PBE run on magnesium silicon arsenide in Pna2_1, #33 finished: density = 3.481 g/cc, mean nearest-neighbor separation = 2.432 Å, unit cell dimension a = 6.913 Å, b-axis length = 8.377 Å, c = 6.663 Å, average distance from the As site to its 4 nearest neighbors = 2.510 Å
PET-OMAD-S (machine-learned potential) run on AgCu2Al3O6 in C2/m, -1% biaxial strain in the (001) plane finished: strain energy E_s = 1.245 meV per atom, average in-plane stress (tensile positive) = -1.972 GPa
r2SCAN run on rock-salt indium mononitride in Fm-3m, #225 finished: Hill-averaged shear modulus G_H = 106.4 GPa, Hill Young's modulus E_H = 268.0 GPa, elastic stiffness coefficient c11 = 289.3 GPa, elastic stiffness coefficient c12 = 134.0 GPa, elastic stiffness coefficient c44 = 131.3 GPa
PBE run on Ga1 In1 Se3 in R32, #155 finished: formation energy per atom = -0.43 eV per atom
AM05 run on dihafnium sulfide in P6_3/mmc, #194, (11-20) biaxial strain, ε = +0.5% finished: average DOS within approximately ±0.2 eV of the Fermi level = 0.462 states/eV per atom
WC run on TaPd3 in Pm-3m finished: lowest zone-centre optic mode frequency (negative when imaginary) = 110.2 cm⁻¹
PBE run on zinc telluride finished: cell volume per atom = 29.5 A^3/atom [experiment: volume = 28.22 Å³/atom (diffraction)]
GFN1-xTB (tight binding) run on ordered Ge0.1Si0.9 in Cm, #8, 1.5 GPa finished: hole eff. mass (directional harmonic avg.) = 0.282 m_e